Computed values

- Mn5O8 (C2/m): r²SCAN+U largest atomic moment 4.10 μB, magnetisation 0.00 T, lead of parallel spins over the best other order -1 meV per magnetic atom [measured: ordered moment = 3.8 μB (for Mn, 9 K, neutron powder diffraction)]
- Mn3O4F2 (P42/mnm): r²SCAN+U largest atomic moment 3.48 μB, magnetisation 1.36 T, size of the spin polarisation at Fermi level 100 %, lead of parallel spins over the best other order 50.4 meV per magnetic atom
- MoSn2O4 (P4/nmm): r²SCAN+rVV10 largest atomic moment 0.62 μB, magnetisation 0.00 T, size of the spin polarisation at Fermi level 0.00 %, lead of parallel spins over the best other order -47 meV per magnetic atom
- NbCu2O4F (C2): r²SCAN largest atomic moment 0.60 μB, magnetisation 0.00 T, lead of parallel spins over the best other order -44 meV per magnetic atom
- Mn3SiO8 (P-3m1): r²SCAN largest atomic moment 2.39 μB, magnetisation 0.00 T, lead of parallel spins over the best other order -14 meV per magnetic atom
- La2PdIrO6 (P-1): r²SCAN largest atomic moment 0.44 μB, magnetisation 0.00 T, lead of parallel spins over the best other order -6 meV per magnetic atom
- VScAsSe2 (P1): r²SCAN+rVV10 (remark: the magnetic order is undecided) largest atomic moment 2.17 μB, magnetisation 0.04 T, size of the spin polarisation at Fermi level 20 %, lead of parallel spins over the best other order -67 meV per magnetic atom
- GaCo2B (Amm2): r²SCAN largest atomic moment 1.26 μB, magnetisation 0.00 T, size of the spin polarisation at Fermi level 0.00 %, lead of parallel spins over the best other order -13 meV per magnetic atom
- WOSe (Pmm2): r²SCAN+rVV10 largest atomic moment 0.33 μB, magnetisation 0.00 T, size of the spin polarisation at Fermi level 27 %
- Ni3Mn2Si3 (Im-3m): r²SCAN (remark: the magnetic order is undecided) largest atomic moment 3.20 μB, magnetisation 0.00 T, size of the spin polarisation at Fermi level 0.00 %, lead of parallel spins over the best other order -43 meV per magnetic atom
- NiFeCr3SiC (F-43m): r²SCAN (remark: the magnetic order is undecided) largest atomic moment 2.14 μB, magnetisation 0.23 T, size of the spin polarisation at Fermi level 34 %
- iron(III) selenide (Fe2Se3) (C2/c): r²SCAN largest atomic moment 3.24 μB, magnetisation 0.00 T, lead of parallel spins over the best other order -365 meV per magnetic atom